Computed values

Crystal & Symmetry & System & Method & Remark & Volume [Å³/atom] & measured \\
\hline
monoclinic Bi$_2$Te$_3$ & C2 & - & r²SCAN+D3(BJ) & - & 35.9 & Bi2Te3 (R-3m): volume = 33.87 Å³/atom (diffraction) \\
triclinic C$_6$H$_{11}$NO$_5$ & P1 & uniaxial strain ε = +1.5% along [010] & PET-OMAD-S+D3(BJ) (machine-learned potential) & - & 7.9 & unstrained C6H11NO5 (P1): volume = 8.15 Å³/atom (150 K, diffraction) \\
monoclinic Mn$_3$IrRhS$_8$ & Cm & at 4 gigapascals & HSEsol & - & 17.4 & - \\
monoclinic C$_{16}$H$_6$S$_6$ & C2/c & at 1 gigapascals & rVV10 & - & 11.9 & C16H6S6 (C2/c) at ambient pressure: volume = 12.73 Å³/atom (160 K, diffraction) \\
trigonal Bi$_2$CN$_2$O$_2$ & P-3m1 & - & SevenNet-l3i5 (machine-learned potential) & - & 15.8 & - \\
Ag3InGa2Se6 & C2/m & - & BEEF-vdW & - & 22.5 & - \\
rhombohedral Co$_2$NiAl$_5$ & R-3m & - & MEAM (force field) & - & 14.2 & - \\
tetragonal Ag$_2$LiSbTe$_4$ & I-42m & - & MACE-MPA-0 (machine-learned potential) & - & 34.0 & - \\
C6H8O4 & P1 & - & r²SCAN+D3(BJ) & doubtful & 8.7 & volume = 9.21 Å³/atom (293 K, diffraction) \\
trigonal MgCu$_7$S$_5$Se$_3$ & P3m1 & biaxial ε$_∥$ = +1%, (0001) plane & PET-MAD-S 1.6 (machine-learned potential) & - & 19.1 & - \\
hexagonal FeCo$_7$ & P-6m2 & - & DFT (r2SCAN) & - & 10.8 & - \\
monoclinic Ni$_5$AgCu$_4$Al$_2$ & Cm & - & DFT-PBEsol & - & 11.6 & - \\